We ran r²SCAN on Be3ScN3 [R-3, #148] and found that its computed energy band gap is 2.32 eV.
We ran r²SCAN on L21 Pd2TiSn(211) and found that its work function is 4.31 eV.
We ran r2SCAN+U on the (01-12) surface of Ni3Mn3(AsO4)4 [R32] and found that its surface formation energy is 0.94 J m⁻².
When Ga2Te2Se [Cc, #9] is calculated with r2SCAN+rVV10, the cell volume per atom is 29.4 Å^3/atom.
We ran r²SCAN on β-NaVO3 [Pnma] and found that its magnetic moment is 0.00 μB/atom.
We ran r²SCAN on KCr22S36 [P-1] and found that its volumetric mass density is 3.31 g/cm^3, its energy relative to competing phases is 48 meV atom⁻¹, its cohesive energy is 4.09 eV per atom and its electronic DOS g(E_F) is 0.49 per eV per atom.
When Sr6Ti4IrNbV12O48 [P-1, #2] is calculated with HSE, the computed energy band gap is 2.08 eV.
When potassium vanadium trioxide [Pbcm, #57] is calculated with r2SCAN+U+rVV10, the cell volume per atom is 15.2 Å^3/atom. Measurements on it find a volume of 15.87 Å³/atom (diffraction).
We ran r²SCAN on TaNb38O40 [P1, #1] and found that its volumetric mass density is 7.37 g/cm^3, its energy relative to competing phases is 29 meV atom⁻¹, its cohesive energy is 6.85 eV per atom and its electronic DOS g(E_F) is 0.38 per eV per atom.
We ran QSGW with the vertex on ordered ZnBe4Se3.5S1.5 [P1, #1] and found that its fundamental gap from vertex-corrected quasiparticle self-consistent GW is 5.09 eV and its E_g^dir (QSGW + vertex) is 5.28 eV.
When Zr20PbBiSb12N2 [P31m, #157] is calculated with r²SCAN, the volumetric mass density is 7.98 g/cm^3, the energy relative to competing phases is 92 meV atom⁻¹, the cohesive energy is 5.24 eV per atom and the electronic DOS g(E_F) is 0.65 per eV per atom.
When KZr2Se3S [Cmcm] is calculated with r2SCAN+rVV10, the volumetric mass density is 4.06 g/cm^3, the energy relative to competing phases is 92 meV atom⁻¹, the cohesive energy is 5.04 eV per atom and the electronic DOS g(E_F) is 0.23 per eV per atom.
We ran the study of a defect in HSE06 (with r2SCAN+rVV10's lattice and size correction) on interstitial H in CuHgBe2GaTe5 [C2221, #20] and found that its HSE06 donor ionization energy is 1.09 eV, its HSE06 acceptor ionisation energy of the defect, measured from the top of the valence band is 0.37 eV, its HSE06-calculated depth ΔE of the deepest defect level from the closer of E_c and E_v is 0.37 eV and its formation energy of interstitial H⁺ at the valence band maximum (HSE06, relative to H2 gas) is 1.48 eV.
We ran r²SCAN on AcRh2Si2 [P21/c] and found that its magnetic moment is 0.00 μB/atom.
We ran RPBE on the (0001) surface of K2Pt2In [P-3m1] and found that its oxygen adsorption energy calculated with the RPBE functional is 0.69 eV.
When theophrastite (nickelous hydroxide) (scheme: MBD-FI, parts: layers) is calculated with HSE06+MBD-FI (on r2SCAN+U+rVV10's structures), the interlayer binding energy (HSE06+MBD-FI) is 36.0 meV/Å^2.